PET-OMat-S+D3(BJ) (machine-learned potential) gives LuCuSSe in C2/m a V/N of 20.2 Å³ per atom.

rSCAN gives Ca2AuO2Cl in R-3m (ε_biax = +2% in the (0001) plane) a calculated band gap Eg of 3.21 eV.

r2SCAN meta-GGA predicts that Sr5Pt4 in C2/m has a density of states within about 0.2 eV of the Fermi energy of 0.354 states/eV per atom.

r2SCAN meta-GGA gives Hf2TiCrN4 in Imma (Imma order with 46% unlike pairs) a net magnetic moment μ of 0.26 μB per atom.

SCAN predicts that PbCd2SSe2 in Cm has a calculated smallest valence-to-conduction band gap at the same k-point of 2.046 eV.

HSE06+D3(BJ) gives C10H10Br6IN2P in C2/m a calculated smallest valence-to-conduction band gap at the same k-point of 1.745 eV.

r2SCAN meta-GGA predicts that Fe13Ge3 in Pm-3m ([110] axis strained uniaxially by -1.5%) has a density of states within about 0.4 eV of the Fermi energy of 0.628 states/eV per atom, a spin polarization near EF of -43.77 %, a maximum spin magnetic moment on a single atom of 2.886 Bohr magnetons, a strain energy of 0.040 meV atom⁻¹ and a σ (uniaxial, tension positive) of -0.346 GPa.

DFT (PBEsol) predicts that TiNiCo2 in P4/mmm (under an applied pressure of 7.5 GPa) has a density of states within about 0.2 eV of the Fermi energy of 1.005 states/eV per atom, a mean Fermi velocity ⟨vF⟩ of 2.360 10⁵ m/s, a spin polarization near EF of -35.16 %, a maximum spin magnetic moment on a single atom of 0.787 Bohr magnetons, a MAE per atom (> 0 for easy axis) of 0.017 meV atom⁻¹ and a magneto-crystalline anisotropy energy (MAE) per volume (positive values favour an easy axis) of 0.259 MJ/m³.

MACE-MPA-0 (machine-learned potential) predicts that NbWPt6 in P4/mmm has a V/N of 15.9 Å³ per atom.

TPSSh gives PdTl2Br4Cl2 in I4/mmm a calculated band gap Eg of 1.02 eV.

BEEF-vdW predicts that LiAc2OsSe6 in Fm-3m has an enthalpy of formation of -0.98 eV per atom.

r2SCAN meta-GGA predicts that W2RuCo3 in R-3m (on the lattice of Nb2RuCo3) has a mean nearest-neighbour (NN) spacing of 2.523 Å and an average distance from the W site to its 16 nearest neighbors of 2.857 Å.

rev-vdW-DF2 gives K2PtF6 in P-3m1 a V/N of 15.0 Å³ per atom. In experiments on it, the volume is 14.81 Å³/atom (diffraction).

r2SCAN meta-GGA predicts that YScSe in P4/nmm has a density of states within about 0.2 eV of the Fermi energy of 0.762 states/eV per atom, a Hill shear modulus of 49.75 GPa, an aggregate Young's modulus Y (VRH) of 122.7 GPa, an elastic stiffness c11 of 129.5 GPa, an elastic stiffness c12 of 64.36 GPa and an elastic stiffness c13 of 40.69 GPa.

vdW-DF3-opt1 gives Ga2Al2NSb3 in P3m1 a density of states within about 0.2 eV of the Fermi energy of 0.124 states/eV per atom.

HSE12 gives AgCu2In5 in Cm (ε_biax = -0.8% in the (001) plane) a calculated band gap Eg of 0.00 eV.

MS-PBEl gives SrMg3SnN4 in Cm an electron band mass of 0.19 m0.

r²SCAN+SOC gives ScRh4In3 in R-3m (remark: doubtful: the average over energy may be far from the value at the Fermi level itself, and can even change the other way) a density of states within about 0.2 eV of the Fermi energy of 0.480 states/eV per atom.

r2SCAN meta-GGA predicts that Eu2BiSb2 in Immm (under an applied pressure of 0.5 GPa) has a density of states within about 0.2 eV of the Fermi energy of 1.328 states/eV per atom, a spin polarization near EF of 77.20 % and a maximum spin magnetic moment on a single atom of 6.470 Bohr magnetons.

HSE06 hybrid DFT predicts that Ti2MnIr2NiAl2 in P-4m2 has an enthalpy of formation of -0.78 eV per atom.

PBEsol+SOC predicts that Cr2WCo5 in Cmmm (remark: doubtful) has a density of states within about 0.2 eV of the Fermi energy of 1.305 states/eV per atom, a maximum spin magnetic moment on a single atom of 1.087 Bohr magnetons and a largest magnitude of the atomic orbital moment μL of 0.062 Bohr magnetons.

r2SCAN meta-GGA gives Ir6NiRu in Cmmm a longest Ru–neighbour distance in the first coordination sphere of 2.695 Å.

PET-OMat-S (machine-learned potential) predicts that KMg4As3 in P4/mmm (remark: without LO-TO splitting) has a top zone-centre optical mode of 298 1/cm.

DFT (PBEsol) predicts that Fe5Co2Pt2Ni in P4mm (+2.4% biaxial strain in the (100) plane, other dimensions held) has a density of states within about 0.2 eV of the Fermi energy of 0.847 states/eV per atom, a spin polarization near EF of -58.07 %, a maximum spin magnetic moment on a single atom of 2.934 Bohr magnetons, a strain energy of 20.21 meV atom⁻¹ and a direction-averaged in-plane stress σip (positive for tension) of 10.79 GPa.

DFT (PBEsol) predicts that CaCo2O3 in Cmmm has a density of states within about 0.2 eV of the Fermi energy of 0.925 states/eV per atom, a spin polarization near EF of -72.67 % and a maximum spin magnetic moment on a single atom of 1.422 Bohr magnetons.

DFT (PBEsol) predicts that MnNi6Ga in P4/mmm ([001] axis strained uniaxially by -2.4%) has a lattice parameter a of 3.561 Å, a c of 6.819 Å, a calculated density of 9.159 g/cc, a mean nearest-neighbour (NN) spacing of 2.461 Å, a distance from nickel to the closest atom in its first coordination shell of 2.457 Å and a longest Ni–neighbour distance in the first coordination sphere of 2.518 Å.

SevenNet-0 (machine-learned potential) predicts that K2NaUF6 in Fm-3m has an enthalpy of formation of -2.97 eV per atom.

mTASK predicts that Na2CdBr4 in Cmmm ([001] axis strained uniaxially by -2.25%) has a median energy of optical transitions of 11.85 eV.

BLYP predicts that Sr2In2Bi in Cmmm has an enthalpy of formation of -0.61 eV per atom.

DFT (PBEsol) predicts that Bi6TeO12 in R-3 has a lowest zone-center optical phonon frequency (negative if imaginary) of 67.14 1/cm, an average high-frequency dielectric constant of 6.540, a static refractive index n(0) averaged over directions of 2.557 and an extraordinary minus ordinary refractive index of 0.105.

r²SCAN+rVV10 gives FeN3O3Br in P63mc (at 2 GPa) (remark: doubtful) an electron band mass of 4.79 m0.

HSE06+D3 predicts that XeF4 in I4/m (under an applied pressure of 8 GPa) has a lowest zone-center optical phonon frequency (negative if imaginary) of 184.8 1/cm.